Computed values

compound	symmetry	case	experiment	functional	remark	theoretical lowest direct bandgap [eV]
ferroelectric LN	R3c	-	smallest direct gap = 4.3 eV (single crystal, 298 K, direct transition)	GLLB-SC	-	6.056
rhombohedral V$_{2}$Mo$_{2}$O$_{11}$	R-3m	-1.5% uniaxial strain along [0001]	-	PBE0	-	2.450
In5AlN6	Cm	-	-	PBE+D4	-	0.215
brucite-type H$_{2}$CdO$_{2}$	-	+0.5% biaxial strain in the (0001) plane	-	LDA	-	1.933
portlandite (CaH$_{2}$O$_{2}$)	-	+1.5% biaxial strain in the (0001) plane	-	PBEsol+D3(BJ)	-	4.044
tetragonal ordered In$_{0.5}$Al$_{0.5}$Sb	P-4m2	+2.4% uniaxial strain along [001], other dimensions held	-	PBE+D4	-	0.335
Mg2CdSn5Se8	Pm	-	-	HSE06@PBE	-	1.187
GaBO2S	Ima2	+1.2% shear strain between [010] and [001]	-	HSE06@PBE	-	3.394
rhombohedral AlGaZnO$_{4}$	R3m	-	-	HSE	-	3.771
GeBiSbS$_{4}$	-	2D form, +1.6% biaxial strain in its plane	-	LAK	-	0.631
monoclinic Sc$_{3}$Ga$_{2}$AlN$_{6}$	Cm	at 8 GPa	-	HSEsol	-	3.252
tetragonal CsPbBr$_{2}$I	P4/mmm	+1.6% biaxial strain in the (100) plane	-	GGA-PBE	-	1.394
tetragonal AgCuGa$_{2}$Se$_{4}$	I-4	+2% biaxial strain in the (001) plane, other dimensions held	-	RPBE+D3	doubtful: the gap is so narrow that the bands may be crossed or inverted	0.114
ordered Hf$_{0.25}$Zr$_{0.75}$Se$_{1.5}$S$_{0.5}$	-	2D form	-	GGA-PBE	-	0.305
rhombohedral LaYScAlO$_{6}$	R3	+2.4% biaxial strain in the (10-10) plane, other dimensions held	-	r²SCAN	-	5.031
demicheleite-(Br) (BiSBr)	Pnma	-1.5% biaxial strain in the (100) plane	BiSBr (Pnma): smallest direct gap = 1.97 eV (nanostructure, diffuse reflectance)	HSE06@PBE	-	2.815